Calculated properties

Formula, Symmetry, System, experiment, Functional, Remark, Result
TaNbN₂, P-6, uniaxially strained by +1% along [0001], -, PBEsol, -, lattice parameter along the a axis 5.173 Å; c-axis lattice parameter 5.838 Å; theoretical density 11.11 g/cc; mean nearest-neighbour distance 2.073 Å; shortest center-to-vertex distance in the Nb coordination polyhedron 2.161 Å; maximum first-shell bond length around niobium 2.167 Å
LuInN₂, P3m1, -, -, LDA, -, computed bandgap 0.86 eV
MgZnO₂, P3m1, uniaxially strained by -3% along [0001], "Mg0.5Zn0.5O (alloy): band gap 4.5 eV (film, metastable solid solution)", HSE06@PBE, -, computed bandgap 3.64 eV
BaSrZr₂O₆, P4/mmm, uniaxially strained by +0.8% along [100], -, PBEsol, -, c-axis lattice parameter 8.301 Å; theoretical density 5.788 g/cc; mean nearest-neighbour distance 2.244 Å; shortest center-to-vertex distance in the O coordination polyhedron 2.049 Å; maximum first-shell bond length around oxygen 2.101 Å; mean lateral strain ε_lat -0.152 %
InGa₂AlO₆, R3, "R3 chemical order, 46% hetero-pairs", -, MACE-MPA-0 (machine-learned potential), -, ΔEf -2.15 eV atom⁻¹
P (phosphorus), -, "sheet, isotropic in-plane strain of +0.8%", -, revPBE, -, ionization potential 5.05 eV
HfWO₅, Pmn2₁, -, -, PBE, -, ΔEf -2.65 eV atom⁻¹
CdZn₄SSe₄, Imm2, -, -, PBEsol, -, cell volume per atom 22.8 A^3/atom
Ag₇Cd, Cmmm, -, -, PBEsol, -, maximum first-shell bond length around silver 2.909 Å
Janus SnSSe, P3m1, -0.75% (0001) biaxial strain, -, PET-MAD-S 1.6+D3(BJ) (machine-learned potential), without LO-TO splitting, ω_max(Γ) 328 1/cm
ScInN₂, R-3m, -2% (10-10) biaxial strain, -, MACE-MPA-0 (machine-learned potential), -, lowest zone-center optical phonon frequency (negative if imaginary) 103.1 1/cm
ZrTa2C3, P-3m1, "+2.4% uniaxial strain along [0001], other dimensions held", -, PBEsol, -, lowest zone-center optical phonon frequency (negative if imaginary) 93.93 1/cm
SrBiSe2F, -, sheet, -, LAK, -, ionization potential 5.47 eV
La₂MnAlO₆, P4/mmm, external pressure of 5 GPa, -, PET-OMat-S (machine-learned potential), -, cell volume per atom 11.3 A^3/atom
Ga4Te2SeS, P3m1, P3m1 order with 12% unlike pairs, -, PET-MAD-S 1.6+D3(BJ) (machine-learned potential), -, energy measured from that of the P3m1 ordering with an unlike-pair fraction of 25% -0.391 meV/atom
NbW₂MoS₈, Imm2, uniaxially strained by -4.5% along [001], -, PBE+D3(BJ), -, energy difference ΔE with respect to the unstrained lattice 25.98 meV/atom; uniaxial tensile stress (negative in compression) -10.65 GPa
Nb₂ZrSiO₈, Pmm2, -, -, PET-OMat-S (machine-learned potential), -, lowest zone-center optical phonon frequency (negative if imaginary) -233.8 1/cm
Hf4Nb, P-3m1, at 1 GPa, -, LDA, -, lattice parameter along the a axis 3.128 Å; c-axis lattice parameter 23.76 Å; theoretical density 13.31 g/cc; mean nearest-neighbour distance 2.943 Å; shortest center-to-vertex distance in the Nb coordination polyhedron 2.674 Å; maximum first-shell bond length around niobium 3.128 Å
W4S3Se4Te, Cm, -0.8% uniaxial strain along [010], -, r2SCAN+D3(BJ), -, cell volume per atom 20.2 A^3/atom
Sn₄S₅Se₃, Cm, uniaxially strained by -3.6% along [010], -, PBEsol, -, energy difference ΔE with respect to the unstrained lattice 7.892 meV/atom; uniaxial tensile stress (negative in compression) -2.938 GPa
BiSbTe₂, P3m1, -2.4% (0001) biaxial strain, -, MACE-MPA-0+D3(BJ) (machine-learned potential), -, energy difference ΔE with respect to the unstrained lattice 6.142 meV/atom; average in-plane stress (tensile positive) -1.274 GPa
Zr₃Ag₃Zn₂, Pmm2, -, -, LDA, doubtful: it includes the strain energy of another functional's geometry, ΔEf -0.05 eV atom⁻¹
LiInS₂ (lithium thioindate), R3m, -, -, PBE, -, hole effective mass mh* harmonically averaged over directions 0.786 m₀
HfWSe₄, -, sheet, -, r2SCAN, -, WF 4.94 eV
ThPd₄Al₈, I4/mmm, at the lattice parameters of ThCu₄Al₈, -, PBEsol, -, average DOS within approximately ±0.4 eV of the Fermi level 0.325 states/eV per atom; Hill shear modulus 86.38 GPa; Hill-averaged Young's modulus 222.2 GPa; C11 303.4 GPa; C12 96.55 GPa; C13 100.1 GPa
GeSi₄C₅, I-4m2, -, -, GFN1-xTB (tight binding), -, conduction-band effective mass 0.42 m₀
HgZnSe₂, R-3m, at the lattice parameters of PbZnSe₂, -, PBEsol, -, mean nearest-neighbour distance 2.793 Å; average of the 6 shortest interatomic distances from the Hg site 2.954 Å
rock salt zirconium nitride, -, -, volume 11.99 Å³/atom (diffraction), revPBE, -, cell volume per atom 12.3 A^3/atom
Nb5MoC3N3, P3m1, -, -, LAK, -, average DOS within approximately ±0.4 eV of the Fermi level 0.407 states/eV per atom
monoclinic lutetium oxide, -, -, Lu2O3 (I213): volume 14.02 Å³/atom (diffraction), PBE, -, cell volume per atom 13.3 A^3/atom
HfGeO₄ (hafnium germanate), P2₁/c, -, -, PBE, -, total (electronic + ionic) dielectric constant 27.9
LiBiCr₄O₈, I-4m2, -, -, PW91, -, conduction-band effective mass 0.83 m₀